Simulation summary

Experimentally, GeTe (R3m) has a formation enthalpy of -49.6 kJ/mol (at 298 K). With PET-OMAD-S (machine-learned potential), we obtain for germanium monotelluride (GeTe) (F4̄3m) an E_form of 0.2 eV atom⁻¹.
With GGA-PBEsol, we obtain for EuNb₂O₆ (P4/mmm) an E_form of -3.0 eV atom⁻¹.
Calculations on lanthanum tantalate (LaTaO₄) (Cmmm) with r²SCAN yield an E_form of -3.3 eV atom⁻¹.
Calculations on Sr3HfNb2O9 (P4/mmm) with LDA (remark: doubtful: it includes the strain energy of another functional's geometry) yield an E_form of -3.5 eV atom⁻¹.
With LDA, we obtain for ZrTaAlC (P6̄m2) an E_form of -0.7 eV atom⁻¹.
Calculations on PbTi₂SnO₆ (P4/mmm) with GGA-PBE yield an E_form of -2.3 eV atom⁻¹.
Calculations on BaSrZnAs2 (P3m1) with PET-MAD-S 1.6 (machine-learned potential) yield an E_form of -1.0 eV atom⁻¹.
With GGA-PBEsol, we obtain for Li2AgP (P63/mmc) (remark: doubtful: it includes the strain energy of another functional's geometry) an E_form of -0.5 eV atom⁻¹.
Calculations on Ga₃SbN₄ (Cm) with r²SCAN yield an E_form of -0.1 eV atom⁻¹.
Calculations on SiGe (P2/c) with r²SCAN (remark: doubtful: it includes the strain energy of another functional's geometry) yield an E_form of 0.4 eV atom⁻¹.
In the lab, TiFeO3 (ilmenite, R-3) shows a formation enthalpy of -1239 kJ/mol (298 K). With revTPSS, we obtain for TiFeO3 (R3c) (remark: doubtful: it includes the strain energy of another functional's geometry) an E_form of -2.2 eV atom⁻¹.
With GGA-PBE, we obtain for Ho₃Sm₅Fe₂Au₂ (F4̄3m) an E_form of -0.3 eV atom⁻¹.
Calculations on KNaH₂Se₂ (Pm) with GGA-PBE yield an E_form of -0.6 eV atom⁻¹.
With GGA-PBE, we obtain for Ti₂NbVO₈ (C2/m) an E_form of -2.8 eV atom⁻¹.
Calculations on HfNb3Se5O3 (Pmm2) with GGA-PBE (remark: doubtful: it includes the strain energy of another functional's geometry) yield an E_form of -1.4 eV atom⁻¹.
Experimentally, ZrN (Fm-3m) has a formation enthalpy of -1.89 eV/atom (298 K). With GGA-PBEsol, we obtain for rock salt zirconium mononitride (Fm3̄m) an E_form of -2.0 eV atom⁻¹.